First-principles data

Formula; Symmetry; Case; expt.; Theory; Remark; Result
AgMg2InSe4; Cm; -; -; PBE; -; cell volume per atom 27.9 Å^3/atom
Mo2Se3Te; No. 156; -0.8% biaxial strain in the (0001) plane; Mo2Se3Te (alloy, P63/mmc): optical gap = 1.42 eV (1 layer, photoluminescence peak); LDA; -; computed Eg 0.55 eV
PbTiO2Se; P4/mmm; -; -; HSE06; doubtful: the step to a band edge, which was taken from another method's bands, may not hold here; computed Eg^dir 0.584 eV
niobium disulphide; No. 164; -; -; PBE; -; "N(E) within ~0.2 eV of EF 0.540 states/eV per atom; mean carrier speed at the Fermi energy 4.866 10⁵ m/s"
nickel monoxide; No. 225; -; ordered moment = 1.698 μB (for Ni, 300 K, neutron powder diffraction); PBE; "not the ground state; doubtful"; "N(E) within ~0.2 eV of EF 0.707 states/eV per atom; mean carrier speed at the Fermi energy 3.105 10⁵ m/s; spin polarization P close to the Fermi level -3.27 %; highest spin magnetic moment among all atomic sites 1.318 μB"
MoCo2; Fd-3m; -; -; PBE; -; magnetic moment 0.59 Bohr magnetons per atom
AlB3P4; No. 215; -; -; HSE06; -; computed Eg 1.62 eV
β-gallium(II) sulfide; -; -2.25% biaxial strain in the (0001) plane; unstrained GaS (P63/mmc): band gap = 2.5 eV; HSE06@PBE; -; computed Eg 2.44 eV